{"compound": "A15 SnV₃", "space_group": "Pm3̄n, no. 223", "system": "+1% (001) biaxial strain", "experiment": "unstrained SnV3 (Pm-3n): volume = 15.39 Å³/atom (diffraction)", "method": "DFT (PBEsol)", "average volume per atom [Å^3/atom]": 14.8}
{"compound": "BaClI₃Sr", "space_group": "R3m, no. 160", "method": "DFT (PBEsol)", "average volume per atom [Å^3/atom]": 40.3}
{"compound": "1T-HfS₂", "space_group": "P3̄m1, no. 164", "system": "-4.5% axial strain in the [112̄0] direction", "method": "rev-vdW-DF2", "average volume per atom [Å^3/atom]": 21.3}
{"compound": "PbSbNO2", "space_group": "Ima2", "method": "DFT-LDA", "average volume per atom [Å^3/atom]": 13.6}
{"compound": "Al₃As₂GaP₂", "space_group": "Pmm2, no. 25", "system": "at 3 GPa", "method": "PET-MAD-S 1.6 (machine-learned potential)", "average volume per atom [Å^3/atom]": 20.8}
{"compound": "Al₃GaV₄Zr₄", "space_group": "Amm2, no. 38", "method": "PET-OMAD-S (machine-learned potential)", "average volume per atom [Å^3/atom]": 17.2}
{"compound": "HfN₃NbTi", "space_group": "I4mm, no. 107", "method": "SevenNet-l3i5 (machine-learned potential)", "average volume per atom [Å^3/atom]": 10.9}
{"compound": "La2CdCu", "space_group": "P4/mmm", "method": "PET-OMat-S (machine-learned potential)", "average volume per atom [Å^3/atom]": 27.4}
{"compound": "CuGaHg₂S₃Te", "space_group": "P1, no. 1", "method": "r2SCAN+SOC", "average volume per atom [Å^3/atom]": 23.9}
{"compound": "Mg₃O₄Zn", "space_group": "P3m1, no. 156", "system": "-1% axial strain in the [0001] direction", "method": "PET-MAD-S 1.6 (machine-learned potential)", "average volume per atom [Å^3/atom]": 11.8}
{"compound": "CuGaHg₂STe₃", "space_group": "Cm, no. 8", "method": "DFT (PBEsol)", "average volume per atom [Å^3/atom]": 28.0}
{"compound": "Pb₂SeTe", "space_group": "Pmm2, no. 25", "method": "HISS", "average volume per atom [Å^3/atom]": 32.3}
{"compound": "Ga₇Pd", "space_group": "Fm3̄m, no. 225", "method": "TPSS", "average volume per atom [Å^3/atom]": 16.7}
{"compound": "LaO₄Sb", "space_group": "I4₁/a, no. 88", "method": "DFT (PBEsol)", "average volume per atom [Å^3/atom]": 14.1}
{"compound": "LuNa₃O₃", "space_group": "Pm3̄m, no. 221", "method": "r2SCAN0", "average volume per atom [Å^3/atom]": 13.6}
{"compound": "Al2AsSb", "space_group": "P-4m2", "method": "hybrid DFT (HSE06)", "average volume per atom [Å^3/atom]": 26.0}
{"compound": "CaMgSi₃", "space_group": "Pmn2₁, no. 31", "method": "DFT (PBEsol)", "average volume per atom [Å^3/atom]": 22.2}
{"compound": "CoMnRhSi", "space_group": "F4̄3m, no. 216", "method": "HISS", "average volume per atom [Å^3/atom]": 12.5}
{"compound": "AuBa₂O₄Sc", "space_group": "P4/mmm, no. 123", "method": "DFT-LDA", "average volume per atom [Å^3/atom]": 16.8}
{"compound": "Ca2SnTe3", "space_group": "Immm", "method": "DFT-LDA", "average volume per atom [Å^3/atom]": 30.4}
{"compound": "As₂Bi₄GaIn₅", "space_group": "C2, no. 5", "method": "DFT (PBEsol)", "average volume per atom [Å^3/atom]": 33.3}
{"compound": "AuF3", "space_group": "R-3m", "method": "DFT (PBEsol)", "average volume per atom [Å^3/atom]": 17.7}
{"compound": "rhombohedral BaO₃Ti", "system": "+2% (101̄0) biaxial strain", "experiment": "unstrained BaO3Ti (R3m): volume = 12.84 Å³/atom (diffraction)", "method": "DFT (PBEsol)", "average volume per atom [Å^3/atom]": 13.1}
{"compound": "rock-salt FLi", "system": "+1.6% (110) biaxial strain", "experiment": "unstrained FLi (Fm-3m): volume = 8.17 Å³/atom (diffraction)", "method": "DFT (PBEsol)", "average volume per atom [Å^3/atom]": 8.2}
{"compound": "BaFBr", "space_group": "P-6m2", "experiment": "BaFBr (P4/nmm): volume = 25.20 Å³/atom (diffraction)", "method": "PET-OMAD-S (machine-learned potential)", "average volume per atom [Å^3/atom]": 26.1}
{"compound": "Sr5Bi2O2", "space_group": "P4/mmm", "method": "optB86b-vdW", "average volume per atom [Å^3/atom]": 28.7}
{"compound": "Mo₂TiV", "space_group": "F4̄3m, no. 216", "method": "MACE-MPA-0 (machine-learned potential)", "average volume per atom [Å^3/atom]": 15.3}
{"compound": "monoclinic Cu₂S₃Si", "space_group": "Cc, no. 9", "system": "-1.5% (001) biaxial strain", "method": "DFT (PBEsol)", "average volume per atom [Å^3/atom]": 16.7}
{"compound": "Z phase (CrNNb)", "experiment": "volume = 11.36 Å³/atom (diffraction)", "method": "HSE12s", "average volume per atom [Å^3/atom]": 10.8}
{"compound": "Sn₅Sr", "space_group": "P6/mmm, no. 191", "method": "DFT (r2SCAN)", "average volume per atom [Å^3/atom]": 28.7}
{"compound": "InLa₄Zn", "space_group": "P4/mmm, no. 123", "method": "DFT (r2SCAN)", "average volume per atom [Å^3/atom]": 31.4}
{"compound": "AlHg₂LiSe₄", "space_group": "I4̄, no. 82", "system": "+1% (110) biaxial strain", "method": "DFT (r2SCAN)", "average volume per atom [Å^3/atom]": 26.3}